Computed values

In the lab, FeF2 (P42/mnm) shows an ordered moment of 3.93 μB (rutile, single crystal, for Fe, high-energy nonresonant magnetic x-ray diffraction).
Task: estimate the vdW-DF-cx result for rutile iron difluoride.
Answer: spin moment of Fe 3.30 μB

As measured, FeTiO3 (R-3) has an ordered moment of 4 μB (for Fe, approximate, neutron diffraction).
Q: What does revPBE+D3 give for ilmenite (iron titanium trioxide)?
A: The spin moment of Fe is 3.37 μB.

Q: What does r²SCAN+rVV10 give for tetragonal ferrous selenide?
A: The spin moment of Fe is 3.05 μB.

Task: estimate the r²SCAN+U result for BaFeSi4O10 (P4/ncc, tetragonal).
Answer: spin moment of Fe 3.45 μB

Experimentally, Fe2SiO4 (Pnma) has an ordered moment of 3.9 μB (olivine, for Fe, Fe II site, neutron diffraction).
Q: What does BLYP give for iron(II) orthosilicate olivine?
A: The spin moment of Fe is 3.34 μB.

Measurements on FeTe (P4/nmm) find an ordered moment of 2 μB (for Fe, approximate value, slight excess Fe, neutron diffraction).
Q: What does r²SCAN0 give for PbO-type iron monotelluride?
A: The spin moment of Fe is 3.54 μB.

Experimentally, FeWO4 (P2/c) has an ordered moment of 4.75 μB (for Fe, 30 K, neutron powder diffraction).
Q: What does PBEsol give for ferberite (FeWO4) (P2/c)?
A: The spin moment of Fe is 3.23 μB.

Task: estimate the PBEsol result for ordered scheelite-type bismuth iron molybdate.
Answer: spin moment of Fe 3.53 μB

Task: estimate the HSEsol result for szomolnokite (FeSO4·H2O) (C2/c).
Answer: spin moment of Fe 3.46 μB

Task: estimate the BLYP result for Fe3Al2Si4 (Cmcm, orthorhombic).
Answer: spin moment of Fe 0.00 μB

In experiments on Fe3P (I-4), the ordered moment is 2.12 μB (for Fe, neutron diffraction).
Q: What does BEEF-vdW give for schreibersite (triiron phosphide)?
A: The spin moment of Fe is 2.41 μB.

In the lab, LiFePO4 (Pnma) shows an ordered moment of 4.09 μB (olivine, orthorhombic, for Fe, quoted from earlier work).
Task: estimate the LDA result for lithium ferrophosphate (Pnma, orthorhombic).
Answer: spin moment of Fe 3.22 μB

When Fe3O4 (Fd-3m) is measured, the ordered moment is 3.82 μB (single crystal, for Fe, 298 K, A (tetrahedral) site, 1.2% Ti, room temperature uncertain).
Q: What does vdW-DF2 give for inverse spinel ferrosoferric oxide?
A: The spin moment of Fe is 3.42 μB.

As measured, Cs2NaFeCl6 (Fm-3m) has an ordered moment of 3.4 μB (for Fe, 1.5 K, neutron powder diffraction).
Q: What does BLYP give for double perovskite cesium sodium iron chloride?
A: The spin moment of Fe is 3.85 μB.

In the lab, FeI2 (P-3m1) shows an ordered moment of 3.7 μB (for Fe).
Q: What does r2SCAN give for CdI2-type iron diiodide?
A: The spin moment of Fe is 3.54 μB.

When TbFeO3 (Pnma) is measured, the ordered moment is 4.8 μB (for Fe, 1.5 K, neutron diffraction).
Task: estimate the B3LYP result for TbFeO3 (Pnma) (remark: 4f moments left out).
Answer: spin moment of Fe 3.92 μB

Experiment gives Bi2Fe4O9 (Pbam) an ordered moment of 3.73 μB (single crystal, for Fe, 15 K, single-crystal neutron diffraction).
Task: estimate the vdW-DF2 result for mullite-type Bi2Fe4O9.
Answer: spin moment of Fe 3.55 μB and spin moment of O 0.18 μB

As measured, FePt3 (Pm-3m) has an ordered moment of 3.3 μB (for Fe, neutron diffraction).
Task: estimate the r2SCAN result for L12 FePt3 (Pm-3m, cubic).
Answer: spin moment of Fe 3.62 μB

When Fe2As (P4/nmm) is measured, the ordered moment is 1.28 μB (Cu2Sb type, for Fe, M(I) site).
Task: estimate the RPBE result for diiron arsenide (P4/nmm, tetragonal).
Answer: spin moment of Fe 2.60 μB

In the lab, FeCr2S4 (Fd-3m) shows an ordered moment of 3.69 μB (for Fe, 4 K, neutron powder diffraction) and an ordered moment of 2.64 μB (for Cr, at 4 K, by neutron diffraction, on a powder).
Q: What does PBEsol give for spinel FeCr2S4 (Fd-3m)?
A: The spin moment of Fe is 2.67 μB and the spin moment of Cr is 2.39 μB.

Measurements on RbFeMo2O8 (P-3) find an ordered moment of 3.9 μB (for Fe, 2 K, neutron diffraction).
Q: What does HSE06+D3 give for rubidium iron molybdate (P-3m1, trigonal) (remark: D3 may have made this false)?
A: The spin moment of Fe is 4.07 μB.

When SrFe2As2 (I4/mmm) is measured, the ordered moment is 0.94 μB (for Fe).
Task: estimate the PBE+U result for strontium iron arsenide (I4/mmm, tetragonal).
Answer: spin moment of Fe 3.13 μB

Measurements on FeGe (P6/mmm) find an ordered moment of 1.5 μB (B35-type hexagonal kagome (CoSn type), single crystal, for Fe, neutron scattering).
Task: estimate the optB88-vdW result for hexagonal iron monogermanide (P6/mmm, hexagonal).
Answer: spin moment of Fe 1.49 μB

Q: What does LDA give for jamesonite Pb4FeSb6S14?
A: The spin moment of Fe is 0.00 μB.